Calculations on LiSrPb (space group P-6m2, No. 187) with DFT (r2SCAN) yield a ρ$_{calc}$ of 5.67 g/cm^3, a cohesive energy of 2.65 eV atom⁻¹ and a total DOS at the Fermi energy of 0.238 per eV per atom. Calculations on LiBiSe$_2$ (space group Fdd2, No. 43) with r²SCAN+rVV10 (remark: without LO-TO splitting) yield a highest optical phonon frequency at Γ of 190 1/cm. Calculations on Mo$_2$Ga$_2$C (space group P-3m1, No. 164) with DFT (r2SCAN) yield a net magnetization of 0.0 Bohr magnetons per atom. Calculations on NaBe2As2 (space group Pnma) with r²SCAN+rVV10 yield a ρ$_{calc}$ of 3.83 g/cm^3, a decomposition energy ΔE$_d$ (compound minus competing phases) of 92 meV/atom, a cohesive energy of 3.32 eV atom⁻¹ and a total DOS at the Fermi energy of 0.27 per eV per atom. Calculations on KSrTaO4 (space group P4/nmm) with DFT (r2SCAN) yield a calculated E$_{gap}$ of 2.6 eV. Calculations on Ge$_3$As$_2$Te$_6$ (space group R-3m, No. 166) with hybrid DFT (HSE06) yield a calculated smallest direct gap of 0.42 eV. Experimentally, UB2O6 (C2/c) has a volume of 12.85 Å³/atom (diffraction). With r²SCAN+rVV10, we obtain for UB$_2$O$_6$ (space group C2/c, No. 15) a volume of 12 Å³ per atom. With r²SCAN+rVV10, we obtain for Sr$_2$SnSe$_4$ (space group I-42d, No. 122) a volume of 35 Å³ per atom. Calculations on KHoS$_2$ (space group P6$_3$/mmc, No. 194) (temperature: 300, carriers: holes, doping: 19) with DFT (r2SCAN) yield an AMSET hole mobility along the second-best axis at room temperature of 20 cm²/Vs, a polar optical phonon (POP) fraction of intrinsic hole scattering at room temperature of 94 %, a hole mobility at p = 10¹⁹ cm⁻³ and 300 K (AMSET) of 19 cm²/Vs, a σ (p = 10¹⁹ cm⁻³, 300 K, AMSET) of 30 S/cm and a hole deformation potential Ξ$_h$ of 2.5 eV. With DFT (r2SCAN), we obtain for Sn$_5$P$_3$F$_2$ (space group R-3m, No. 166) a net magnetization of 0.0 Bohr magnetons per atom. Calculations on Th$_2$PbSb (space group R-3m, No. 166) with isotropic Eliashberg theory in PBEsol yield a superconducting T$_c$ within the isotropic approximation to Eliashberg theory of 0.0 K. With DFT (r2SCAN), we obtain for LuAuO$_2$ (space group R-3m, No. 166) (temperature: 300) a LTC in the direction of easiest heat flow at room temperature from the phonon Boltzmann equation at the r2SCAN level of 8.01 W/m·K, a κ$_{lat}$ along the lowest-conductivity axis (T = 300 K, BTE, r²SCAN) of 6.05 W/m·K, a lattice thermal conductivity anisotropy ratio κ$_{max}$/κ$_{min}$ at room temperature (BTE, r2SCAN) of 1.32, a κ$_L$ (avg., isotopically pure, 300 K, r2SCAN-BTE) of 7.36 W/m·K, an average relative linewidth ⟨Γ/ω⟩ at room temperature from the r2SCAN phonon Boltzmann equation of 3.6 % and a coherence fraction κ$_C$/(κ$_P$ + κ$_C$) at room temperature from r2SCAN BTE calculations of 2 %. Calculations on TmPtOS$_2$Cl (space group P-3m1, No. 164) with hybrid DFT (HSE06) (remark: 4f levels left out) yield a calculated smallest direct gap of 1.82 eV. With time-dependent LDA, we obtain for HfIr2B2C (space group I4/mmm) a main peak position of the TDDFT energy-loss function of 25.0 eV. Experimentally, AlH3 (R-3c) has a density of 1.477 g/cm³ (α) and a cohesive energy of 2.67 eV per atom. With DFT (r2SCAN), we obtain for AlH$_3$ (space group R-3c, No. 167) a ρ$_{calc}$ of 1.49 g/cm^3, a decomposition energy ΔE$_d$ (compound minus competing phases) of -69 meV/atom and a cohesive energy of 2.72 eV atom⁻¹. Calculations on SrTa2N4 (space group P2/c) with hybrid DFT (HSE06) yield a calculated E$_{gap}$ of 2.3 eV. With hybrid DFT (HSE06), we obtain for P$_4$O$_7$ (space group P1, No. 1) (remark: without LO-TO splitting) a highest optical phonon frequency at Γ of 1326 1/cm. With DFT (r2SCAN), we obtain for Lu$_2$IrPd (space group P4/mmm, No. 123) (remark: the magnetic order is undecided) a maximum local magnetic moment of 0.20 μB, a net magnetization of 0.00 T, a magnitude of the spin polarisation P at the Fermi energy of 0.0 % and an energy of the lowest non-ferromagnetic order relative to the ferromagnetic state of -0.7 meV per magnetic atom. With r²SCAN+rVV10, we obtain for InGaS2 (space group P-1) a calculated E$_{gap}$ of 1.9 eV. With hybrid DFT (HSE06), we obtain for Sn3OsWO4 (space group #160) a calculated smallest direct gap of 2.06 eV. With DFT (r2SCAN), we obtain for Sr$_3$P$_4$ (space group Fdd2, No. 43) a net magnetization of 0.0 Bohr magnetons per atom. With DFT (PBEsol), we obtain for Li$_5$GeSi (space group R3m, No. 160) an ω$_{log}$ of 22.2 meV and a λ⟨ω²⟩ of 225 meV². Calculations on BaLa2S4 (space group I-42d) with r²SCAN+rVV10 (remark: without LO-TO splitting) yield a highest optical phonon frequency at Γ of 282 1/cm. With r²SCAN+rVV10, we obtain for NaHgI (space group Cmcm) a ρ$_{calc}$ of 6.32 g/cm^3, a decomposition energy ΔE$_d$ (compound minus competing phases) of 60 meV/atom, a cohesive energy of 2.03 eV atom⁻¹ and a total DOS at the Fermi energy of 0.09 per eV per atom. Calculations on Rb2NaAlSb2 (space group #72) with DFT (r2SCAN) yield an optical dielectric constant calculated with r2SCAN of 6.45. With DFT (PBEsol), we obtain for Cs$_3$Ag$_3$Sb$_2$ (space group R-3m, No. 166) a net magnetization of 0.0 Bohr magnetons per atom. With r²SCAN+rVV10, we obtain for Na$_5$AuSb$_2$ (space group R-3m, No. 166) an E$_f$ of -0.5 eV atom⁻¹. In the lab, CdTe (F-43m) shows a static permittivity of 10.6 (297 K, from infrared measurement). With DFT (r2SCAN), we obtain for zinc-blende CdTe (space group F-43m, No. 216) a static k value of 11. With DFT (PBEsol), we obtain for Nb$_9$C$_8$ (space group P-31m, No. 162) (wavelength: 633, thickness: 10) a CIELAB b* of 10, a CIELAB chroma of 10, a solar absorptance of a flat surface of 38 %, a daylight transmittance at a film thickness of 10 nm of 26 %, a spectral width of the hyperbolic region of 0.00 eV and a polarization contrast in reflectance at 633 nm of 2 points. With Boltzmann equation in PET-MAD (on a structure that the potential relaxed and DFT didn't), we obtain for Rb$_3$SbTe$_3$ (space group R3m, No. 160) (temperature: 300) a mean free path above which phonons carry half of the heat at room temperature (Boltzmann transport, machine-learned potential) of 5.8 nm. With DFT (r2SCAN), we obtain for RaAl2F8 (space group I-42m) an E$_f$ of -4.0 eV atom⁻¹. With DFT (r2SCAN), we obtain for LiRh$_6$Be$_3$Si (space group P-6m2, No. 187) (remark: the magnetic order is undecided) a net magnetization of 0.0 Bohr magnetons per atom.